Compound, Space group, System, experiment, Method, Remark, Result
O6 Sr1 Te1 Zr1, P312, "Ta at the Zr position, 1 in 6", -, r²SCAN+D3(BJ), "doubtful: the moment doesn't fit the electron count, so bands are partly filled on this k-mesh", net spin magnetization integrated over the cell 0.556 μB; maximum site-projected spin moment 0.081 μB
In1 Lu1 O3, Pnma, "(100) surface, 11.4 Å film", -, MACE-MPA-0+D3(BJ) (machine-learned potential), -, surface energy 1.57 J m-2
Bi1 Ga1 Te2, R-3m, "S at the Te position, 1 in 14", -, LDA, doubtful: it includes the strain energy of another functional's geometry, ΔE_sub -0.27 eV
KTaO3, R-3, "neutral K vacancy, 40-atom cell", "undoped KTaO3 (Pm-3m): band gap 3.6 eV (powder, diffuse reflectance absorption spectroscopy)", r2SCAN, -, computed largest spacing between adjacent energy levels near the Fermi level 4.877 eV; computed E_LUMO − E_HOMO 0.064 eV
Pt1 Se8 Sn1 Zr2, P3m1, "neutral vacancy on the Se sublattice (site 8 of 8), 36-atom cell, from the pure elements", -, HSE06+D3(BJ), doubtful: it includes the strain energy of another functional's geometry, defect formation energy 2.68 eV
C2 Nb2 Ta1, R-3m, -, -, PET-OMat-S (machine-learned potential), -, shear modulus (VRH average) 118.8 GPa; E_VRH 306.4 GPa; stiffness matrix element C11 436.7 GPa; stiffness matrix element C12 124.0 GPa; stiffness matrix element C13 161.9 GPa; stiffness matrix element C33 416.9 GPa
I6 Ir1 Li2, P-31m, -, -, vdW-DF2, -, atomic volume 34.7 Å³ per atom
Ca3SeC3, P-6m2, -, -, TASK, -, directional harmonic mean hole mass ⟨1/m_h*⟩⁻¹ 0.791 m_0
Au2AgZn, P4/mmm, -, -, PET-MAD-S 1.6 (machine-learned potential), -, stiffness matrix element C44 40.85 GPa; Poisson's ratio ν_H in the Hill approximation 0.405; polycrystalline longitudinal elastic wave velocity v_l 3.092 km/s; transverse elastic wave velocity in the polycrystal 1.237 km/s; Debye temperature from elastic constants 163.3 K
CeCoGe3, -, "(100) film, about 11 Å thick", -, HSE06, -, density of states N(E) averaged over approximately E_F ± 0.2 eV 0.460 states/eV per atom
Ge2 N1 Sc2 Ti2, I4/mmm, "(100) surface, 10.0 Å film", -, PBEsol, -, density of states N(E) averaged over approximately E_F ± 0.2 eV 0.896 states/eV per atom
Ni1 Pd2, C2/m, -, -, PBEsol, -, unit-cell edge length a 10.20 Å; lattice parameter b 2.710 Å; lattice parameter c 6.052 Å; mass density 11.26 g/cc; nearest-neighbor distance averaged over all atoms 2.521 Å; angle β between the conventional lattice vectors a and c 106.7 °